[PET-OMAD-S (machine-learned potential)] rock-salt CaS (Fm-3m), +2.4% uniaxial strain along [001]: mean atomic volume = 22.7 Å^3/atom [expt.: unstrained CaS (Fm-3m): volume 23.03 Å³/atom (diffraction)]